{"formula": "Cs2Mn3Te4", "sg": "Ibam, orthorhombic", "xc": "r2SCAN", "maximum local magnetic moment [μ_B]": 4.35, "saturation magnetization [T]": 0.00, "min(E_non-FM) − EFM [meV per magnetic atom]": -189}
{"formula": "Mn2Ni3Ge", "sg": "P4/mmm", "xc": "r2SCAN", "maximum local magnetic moment [μ_B]": 3.80, "saturation magnetization [T]": 1.51, "absolute DOS spin polarization at EF [%]": 24, "min(E_non-FM) − EFM [meV per magnetic atom]": 8}
{"formula": "NdCr2AsO", "sg": "I41/amd", "xc": "BEEF-vdW", "remark": "4f moments left out", "maximum local magnetic moment [μ_B]": 2.17, "saturation magnetization [T]": 0.00, "min(E_non-FM) − EFM [meV per magnetic atom]": -102}
{"formula": "YMnSi", "sg": "P4/nmm, tetragonal", "xc": "r2SCAN", "maximum local magnetic moment [μ_B]": 3.59, "saturation magnetization [T]": 0.00, "absolute DOS spin polarization at EF [%]": 0.0, "min(E_non-FM) − EFM [meV per magnetic atom]": -164}
{"formula": "NaMn2GaO4", "sg": "I-42m, tetragonal", "xc": "r2SCAN+U", "maximum local magnetic moment [μ_B]": 4.04, "saturation magnetization [T]": 0.00, "min(E_non-FM) − EFM [meV per magnetic atom]": -69}
{"formula": "KMnTe2", "sg": "I-4m2, tetragonal", "xc": "r2SCAN", "maximum local magnetic moment [μ_B]": 4.15, "saturation magnetization [T]": 0.35, "absolute DOS spin polarization at EF [%]": 100, "min(E_non-FM) − EFM [meV per magnetic atom]": 33}
{"formula": "CdCl2-type MnCl2", "xc": "r2SCAN+U+rVV10", "maximum local magnetic moment [μ_B]": 4.50, "saturation magnetization [T]": 0.00, "min(E_non-FM) − EFM [meV per magnetic atom]": -1}
{"formula": "Sr2FeZn3As4", "sg": "P3m1", "xc": "r2SCAN", "maximum local magnetic moment [μ_B]": 3.18, "saturation magnetization [T]": 0.00, "absolute DOS spin polarization at EF [%]": 0.0, "min(E_non-FM) − EFM [meV per magnetic atom]": -137}
{"formula": "ordered MnAs0.5P0.5", "sg": "R3m, rhombohedral", "xc": "r2SCAN", "remark": "the magnetic order is undecided", "maximum local magnetic moment [μ_B]": 3.69, "saturation magnetization [T]": 0.00, "absolute DOS spin polarization at EF [%]": 0.0, "min(E_non-FM) − EFM [meV per magnetic atom]": -1}
{"formula": "half-Heusler MnNiAs", "xc": "PBE", "maximum local magnetic moment [μ_B]": 3.50, "saturation magnetization [T]": 1.04, "absolute DOS spin polarization at EF [%]": 100, "min(E_non-FM) − EFM [meV per magnetic atom]": 198}
{"formula": "Heusler Ni2MnSb", "xc": "PBE", "maximum local magnetic moment [μ_B]": 3.55, "saturation magnetization [T]": 0.83, "absolute DOS spin polarization at EF [%]": 12, "min(E_non-FM) − EFM [meV per magnetic atom]": 44, "observed": "saturation moment per atom = 0.8175 μB (low-temperature magnetization)"}
{"formula": "MnO", "sg": "P4_2/mnm, tetragonal", "xc": "PBE+U", "maximum local magnetic moment [μ_B]": 4.03, "saturation magnetization [T]": 0.00, "min(E_non-FM) − EFM [meV per magnetic atom]": -105, "observed": "MnO (rhombohedrally distorted rocksalt, antiferromagnetic, Fm-3m): ordered moment = 4.55 μB (for Mn, 7.7 K, neutron powder diffraction)"}
{"formula": "FeCrO3", "sg": "R-3, rhombohedral", "xc": "r2SCAN+U", "maximum local magnetic moment [μ_B]": 3.90, "saturation magnetization [T]": 0.47, "min(E_non-FM) − EFM [meV per magnetic atom]": -143}
{"formula": "Mg2NiCo2Se5", "sg": "P-4m2", "xc": "r2SCAN", "maximum local magnetic moment [μ_B]": 2.29, "saturation magnetization [T]": 0.00, "min(E_non-FM) − EFM [meV per magnetic atom]": -137}
{"formula": "CmNiSnH2", "sg": "P6_3/mmc, hexagonal", "xc": "r2SCAN", "remark": "the magnetic order is undecided", "maximum local magnetic moment [μ_B]": 6.58, "saturation magnetization [T]": 0.00, "absolute DOS spin polarization at EF [%]": 0.0, "min(E_non-FM) − EFM [meV per magnetic atom]": -1}
{"formula": "KCo2Se2", "sg": "I4/mmm, tetragonal", "xc": "r2SCAN", "remark": "the magnetic order is undecided", "maximum local magnetic moment [μ_B]": 2.22, "saturation magnetization [T]": 0.00, "absolute DOS spin polarization at EF [%]": 0.0, "min(E_non-FM) − EFM [meV per magnetic atom]": -2, "observed": "ordered moment = 0.6 μB (for Co, powder neutron diffraction)"}
{"formula": "orthorhombic MnP", "sg": "Pnma, orthorhombic", "xc": "r2SCAN", "maximum local magnetic moment [μ_B]": 2.25, "saturation magnetization [T]": 0.00, "absolute DOS spin polarization at EF [%]": 0.0, "min(E_non-FM) − EFM [meV per magnetic atom]": -26, "observed": "ordered moment = 1.3 μB (for Mn), saturation moment per atom = 0.6 μB"}
{"formula": "CoMnSe2", "sg": "I-42d, tetragonal", "xc": "r2SCAN", "maximum local magnetic moment [μ_B]": 4.20, "saturation magnetization [T]": 0.25, "min(E_non-FM) − EFM [meV per magnetic atom]": -197}